Simulation summary

When ordered CuI0.25Br0.75 (space group P-43m) is calculated with GGA-PBEsol, the volume is 22.9 A^3/atom. We ran LDA on As2 Ga3 In1 Sb2 (space group Pm) and found that its volume is 26.3 A^3/atom. When Al3 Cd1 Ga1 Mg1 O8 (space group R3m) is calculated with SevenNet-0 (machine-learned potential), the volume is 10.6 A^3/atom. Measurements on Ag1 As1 K2 (C2221) find a volume of 29.86 Å³/atom (diffraction). We ran revPBE on Ag1 As1 K2 (space group Cmcm) and found that its volume is 32.3 A^3/atom. We ran r²SCAN on RuCuAl4 (space group I422) and found that its volume is 15.1 A^3/atom. We ran GGA-PBEsol on Al1 B1 In2 P4 (space group Cm) and found that its volume is 20.3 A^3/atom. When ZnSiN2 (zinc silicon nitride) (space group R3m) is calculated with PET-OMAD-S (machine-learned potential), the volume is 10.5 A^3/atom. We ran LDA on Ca3CdF8 (space group Pm-3m) and found that its volume is 12.5 A^3/atom. We ran PET-OMat-S (machine-learned potential) on B2 Fe1 Ni1 (space group Pmn21) and found that its volume is 7.9 A^3/atom. When Co1 Cu1 Sn1 (space group P63/mmc) is calculated with SevenNet-0 (machine-learned potential), the volume is 14.8 A^3/atom. When Co1 Ru1 Si2 (space group P21) is calculated with GGA-PBEsol, the volume is 11.9 A^3/atom. When Ir1 Pt1 Si2 (space group Pmc21) is calculated with PET-OMAD-S (machine-learned potential), the volume is 14.5 A^3/atom. When MoSeTe (space group P63mc) is calculated with rev-vdW-DF2, the volume is 22.9 A^3/atom. Experiment gives Ni2 Sb1 Te2 (P63/mmc) a volume of 20.63 Å³/atom (diffraction). We ran GGA-PBE on Ni2 Sb1 Te2 (space group P63/mmc) and found that its volume is 21.5 A^3/atom. When Al1 In4 N8 Sc1 Y2 (space group P3m1) is calculated with GGA-PBEsol, the volume is 15.2 A^3/atom. In experiments on TaC (Fm-3m), the volume is 11.04 Å³/atom (diffraction). When TaC (tantalum(IV) carbide) (space group P63/mmc) is calculated with GGA-PBE, the volume is 13.2 A^3/atom.